{"formula": "1T-PdSe₂", "sg": "P3̄m1", "case": "[0001]–[11̄00] shear strain: +0.75%", "xc": "LDA", "remark": "without LO-TO splitting", "top optical phonon [cm⁻¹]": 233, "measured": "unstrained PdSe2 (orthorhombic puckered pentagonal layered, Pbca): highest zone-centre phonon 271.5 cm⁻¹ (300 K, Raman)"}
{"formula": "CaMn₂Sb₂", "sg": "P2₁/m", "case": "fixed CaMn₂Bi₂ cell", "xc": "HSE06", "remark": "doubtful: it relaxed to a cell whose proportions differ from the given one's by over 8%", "density of states within about 0.2 eV of the Fermi level [states/eV per atom]": 0.093, "spin polarisation near the Fermi level [%]": -45.31, "largest spin moment on one atom [μB]": 4.717, "measured": "unstrained CaMn2Sb2 (trigonal CaAl2Si2-type, P-3m1): ordered moment 2.8 μB (for Mn, neutron diffraction)"}
{"formula": "KC", "sg": "Immm", "xc": "r²SCAN", "volume [Å³ per atom]": 26, "measured": "KC (C2/m): volume 32.07 Å³/atom (diffraction)"}
{"formula": "In₂Ga₂S₃Se", "sg": "R3m", "case": "+2% biaxial strain parallel to (0001)", "xc": "SevenNet-0+D3(BJ) (machine-learned potential)", "volume [Å³ per atom]": 26}
{"formula": "alpha-CF₄", "xc": "HSE06+D3", "mean distance to the nearest neighbour [Å]": 1.326, "β of the conventional cell [°]": 119.4, "shortest distance from F to its first shell of neighbours [Å]": 1.325, "longest distance from F to its first shell of neighbours [Å]": 1.326}
{"formula": "LaSbO₃", "sg": "R3m", "xc": "MS2", "mean electron mass [electron masses]": 0.77}
{"formula": "orthorhombic WP₂", "case": "-1% biaxial strain parallel to (001)", "xc": "PET-OMAD-S (machine-learned potential)", "energy relative to the unstrained cell [meV/atom]": 3.457, "mean in-plane stress, positive in tension [GPa]": -3.806}
{"formula": "TlGaSSe", "sg": "R3m", "xc": "r2SCAN0", "calculated smallest direct gap [eV]": 1.567}
{"formula": "Li₂LaRhO₄", "sg": "P2/m", "xc": "GGA-PBEsol", "lowest optical phonon at the zone centre (negative if imaginary) [cm⁻¹]": -168.6}
{"formula": "Sc₃RuLi₂", "sg": "P4/mmm", "xc": "HSE06", "density of states within about 0.4 eV of the Fermi level [states/eV per atom]": 0.581, "spin polarisation near the Fermi level [%]": 7.39, "largest spin moment on one atom [μB]": 0.329}
{"formula": "Ta2Au3", "sg": "P4/nmm", "xc": "r²SCAN", "lowest optical phonon at the zone centre (negative if imaginary) [cm⁻¹]": 49.15}
{"formula": "In5AlAs3Bi3", "sg": "P3m1", "case": "-3% uniaxial strain along [11-20]", "xc": "GGA-PBEsol", "remark": "without LO-TO splitting", "top optical phonon [cm⁻¹]": 335}
{"formula": "Al₅C₃N", "sg": "P6₃mc", "case": "uniaxial strain ε = -0.5% along [112̄0]", "xc": "r²SCAN", "static permittivity": 14}
{"formula": "NaK3S2", "sg": "P-4m2", "xc": "GAM", "lowest optical phonon at the zone centre (negative if imaginary) [cm⁻¹]": 52.67}
{"formula": "BeZn₂O₃", "sg": "Imm2", "xc": "GGA-PBEsol", "volume [Å³ per atom]": 10}
{"formula": "Ca₄PCl₅", "sg": "C2/m", "case": "uniaxial strain ε = +2% along [100]", "xc": "r²SCAN", "lattice constant a [Å]": 17.85, "lattice constant b [Å]": 4.091, "lattice constant c [Å]": 7.977, "density [g/cm³]": 2.197, "mean distance to the nearest neighbour [Å]": 2.792, "shortest distance from Ca to its first shell of neighbours [Å]": 2.729}